Simulation summary

crystal & symmetry & case & measured & method & remark & calculated VBM–CBM gap [eV] \\
\hline
SrH2CdO2Cl2 & P3m1 & - & - & TPSS & - & 3.31 \\
CdPbGeO4 & Pmc21, no. 26 & - & - & HSE & doubtful & 0.33 \\
Cs5AuI4 & I4/mmm, no. 139 & - & - & GGA-PBEsol & - & 2.87 \\
HfSnTe4 & C2/m, no. 12 & - & - & rev-vdW-DF2 & - & 0.00 \\
Y4Al3GaO12 & P-1, no. 2 & - & - & HSE & - & 7.43 \\
InSc3SeTe5 & R3m, no. 160 & - & - & HSE06+D3(BJ) & - & 0.83 \\
fluorite ZrO2 & - & - & band gap 5.8 eV (cubic fluorite, indirect) & HSE & - & 5.02 \\
GaAl2Sb3 & P3m1, no. 156 & - & - & HSE & - & 1.20 \\
Ga2BiAs & P-4m2, no. 115 & - & - & HSE & - & 0.00 \\
MgLa2TiO6 & R-3, no. 148 & - & - & HSE & - & 5.00 \\
Mn3Pt & Pm-3m, no. 221 & (110) plane strained biaxially by +3%, remaining dimensions unchanged & unstrained Mn3Pt (cubic L1_2, Pm-3m): band gap 0 eV (metallic, no gap) & GGA-PBEsol & doubtful & 0.00 \\
Mg4Sc4ZnCu & Cmmm, no. 65 & - & - & HSE & - & 0.00 \\